Task: estimate the r2SCAN+rVV10 result for the (20-1) surface of PaOI3 (space group C2/m).
Answer: E_surf 0.10 J/m²

Q: What does HSE06 give for PbO (space group P4/nmm)?
A: The computed min. direct gap is 2.81 eV and the theoretical density is 8.30 g/cm^3.
In experiments on it, the smallest direct gap is 2.84 eV (300 K, optical absorption) and the density is 9.334 g/cm³ (litharge, 300 K, X-ray cell volume).